{"formula": "Cu2ClBr", "sg": "P3m1", "xc": "PET-MAD-S 1.6 (machine-learned potential)", "polycrystalline shear modulus in the Voigt-Reuss-Hill approximation [GPa]": 10.85, "polycrystalline Young's modulus (Hill) [GPa]": 30.56, "elastic constant C11 [GPa]": 69.20, "elastic constant C12 [GPa]": 49.60, "elastic constant C13 [GPa]": 43.91, "elastic constant C33 [GPa]": 88.86}
{"formula": "CoRu2NiSi4", "sg": "Pm", "xc": "MACE-MPA-0 (machine-learned potential)", "polycrystalline shear modulus in the Voigt-Reuss-Hill approximation [GPa]": 93.84, "polycrystalline Young's modulus (Hill) [GPa]": 240.2, "Poisson's ratio (Voigt–Reuss–Hill average)": 0.280, "longitudinal sound velocity vl (polycrystalline) [km s⁻¹]": 6.643, "transverse wave speed cT in a polycrystalline solid [km s⁻¹]": 3.672, "elastic-constant Debye temperature TD [K]": 519.6}
{"formula": "HfMoC", "sg": "P3m1", "xc": "PET-OMAD-S (machine-learned potential)", "polycrystalline shear modulus in the Voigt-Reuss-Hill approximation [GPa]": 76.57, "polycrystalline Young's modulus (Hill) [GPa]": 204.2, "elastic constant C11 [GPa]": 375.0, "elastic constant C12 [GPa]": 108.2, "elastic constant C13 [GPa]": 124.8, "elastic constant C33 [GPa]": 371.0}
{"formula": "CdZnS2", "sg": "P3m1", "xc": "Stillinger-Weber (force field)", "polycrystalline shear modulus in the Voigt-Reuss-Hill approximation [GPa]": 37.75, "polycrystalline Young's modulus (Hill) [GPa]": 97.76, "elastic constant C11 [GPa]": 138.8, "elastic constant C12 [GPa]": 52.78, "elastic constant C13 [GPa]": 49.37, "elastic constant C33 [GPa]": 134.0}
{"formula": "Ca2MoWO8", "sg": "I-4", "xc": "PET-MAD-S 1.6 (machine-learned potential)", "polycrystalline shear modulus in the Voigt-Reuss-Hill approximation [GPa]": 38.90, "polycrystalline Young's modulus (Hill) [GPa]": 101.2, "elastic constant C11 [GPa]": 149.6, "elastic constant C12 [GPa]": 67.16, "elastic constant C13 [GPa]": 51.42, "elastic constant C33 [GPa]": 130.3}
{"formula": "Ga6P3AsSb2", "sg": "Pm", "xc": "SevenNet-0 (machine-learned potential)", "polycrystalline shear modulus in the Voigt-Reuss-Hill approximation [GPa]": 22.34, "polycrystalline Young's modulus (Hill) [GPa]": 59.20, "Poisson's ratio (Voigt–Reuss–Hill average)": 0.325, "HV (empirical estimate) [GPa]": 3.373, "longitudinal sound velocity vl (polycrystalline) [km s⁻¹]": 4.223, "transverse wave speed cT in a polycrystalline solid [km s⁻¹]": 2.151}
{"formula": "CsW2S6", "sg": "Fd-3m", "xc": "PET-OMAD-S (machine-learned potential)", "polycrystalline shear modulus in the Voigt-Reuss-Hill approximation [GPa]": 39.63, "polycrystalline Young's modulus (Hill) [GPa]": 97.18, "elastic constant C11 [GPa]": 102.9, "elastic constant C12 [GPa]": 37.23, "elastic constant C44 [GPa]": 44.95}
{"formula": "Nb2Se8I", "sg": "I422", "xc": "PET-OMat-S (machine-learned potential)", "polycrystalline shear modulus in the Voigt-Reuss-Hill approximation [GPa]": 5.77, "polycrystalline Young's modulus (Hill) [GPa]": 15.35, "elastic constant C11 [GPa]": 17.93, "elastic constant C12 [GPa]": 11.12, "elastic constant C13 [GPa]": 4.73, "elastic constant C33 [GPa]": 73.81}
{"formula": "La2FeScO6", "sg": "P4/mmm", "xc": "CHGNet 0.3.0 (machine-learned potential)", "polycrystalline shear modulus in the Voigt-Reuss-Hill approximation [GPa]": 67.17, "polycrystalline Young's modulus (Hill) [GPa]": 177.8, "elastic constant C11 [GPa]": 256.0, "elastic constant C12 [GPa]": 144.5, "elastic constant C13 [GPa]": 105.3, "elastic constant C33 [GPa]": 287.9}
{"formula": "LaSc3N4", "sg": "Cmmm", "xc": "PET-OMAD-S (machine-learned potential)", "polycrystalline shear modulus in the Voigt-Reuss-Hill approximation [GPa]": 100.5, "polycrystalline Young's modulus (Hill) [GPa]": 251.3, "Poisson's ratio (Voigt–Reuss–Hill average)": 0.251, "longitudinal sound velocity vl (polycrystalline) [km s⁻¹]": 7.539, "transverse wave speed cT in a polycrystalline solid [km s⁻¹]": 4.349, "elastic-constant Debye temperature TD [K]": 613.2}
{"formula": "YSc2In3N6", "sg": "C2", "xc": "PET-OMat-S (machine-learned potential)", "polycrystalline shear modulus in the Voigt-Reuss-Hill approximation [GPa]": 94.77, "polycrystalline Young's modulus (Hill) [GPa]": 238.3, "Poisson's ratio (Voigt–Reuss–Hill average)": 0.257, "longitudinal sound velocity vl (polycrystalline) [km s⁻¹]": 6.656, "transverse wave speed cT in a polycrystalline solid [km s⁻¹]": 3.805, "elastic-constant Debye temperature TD [K]": 537.6}
{"formula": "Ag5CuGe2", "sg": "Pm", "xc": "PET-MAD-S 1.6 (machine-learned potential)", "polycrystalline shear modulus in the Voigt-Reuss-Hill approximation [GPa]": 17.00, "polycrystalline Young's modulus (Hill) [GPa]": 48.10}
{"formula": "Mg2Sb", "sg": "I4/mmm", "xc": "PET-OMAD-S (machine-learned potential)", "polycrystalline shear modulus in the Voigt-Reuss-Hill approximation [GPa]": 16.92, "polycrystalline Young's modulus (Hill) [GPa]": 45.19, "elastic constant C11 [GPa]": 77.54, "elastic constant C12 [GPa]": 21.98, "elastic constant C13 [GPa]": 33.46, "elastic constant C33 [GPa]": 79.87}
{"formula": "Al2Sn", "sg": "I4/mmm", "xc": "PET-OMAD-S (machine-learned potential)", "remark": "doubtful: it relaxed to a cell whose proportions differ from the given one's by over 8%", "polycrystalline shear modulus in the Voigt-Reuss-Hill approximation [GPa]": 11.26, "polycrystalline Young's modulus (Hill) [GPa]": 31.79, "elastic constant C11 [GPa]": 77.26, "elastic constant C12 [GPa]": 51.62, "elastic constant C13 [GPa]": 53.38, "elastic constant C33 [GPa]": 72.63}
{"formula": "Na2S", "sg": "P6_3/mmc", "xc": "r2SCAN meta-GGA", "polycrystalline shear modulus in the Voigt-Reuss-Hill approximation [GPa]": 11.11, "polycrystalline Young's modulus (Hill) [GPa]": 29.83, "elastic constant C11 [GPa]": 58.07, "elastic constant C12 [GPa]": 49.43, "elastic constant C13 [GPa]": 15.38}
{"formula": "α-quartz GeO2", "sg": "P3221", "measured": "C11 = 64 GPa (single crystal, Brillouin scattering), C12 = 25.1 GPa (single crystal, Brillouin scattering), C13 = 32 GPa (single crystal, Brillouin scattering), C33 = 118 GPa (single crystal, Brillouin scattering); GeO2 (amorphous): shear modulus = 18.7 GPa (glass, listed for glass transition range); GeO2 (amorphous, glass): Young's modulus = 43.3 GPa", "xc": "MACE-MPA-0 (machine-learned potential)", "polycrystalline shear modulus in the Voigt-Reuss-Hill approximation [GPa]": 25.99, "polycrystalline Young's modulus (Hill) [GPa]": 64.40, "elastic constant C11 [GPa]": 62.51, "elastic constant C12 [GPa]": 23.05, "elastic constant C13 [GPa]": 26.71, "elastic constant C33 [GPa]": 102.5}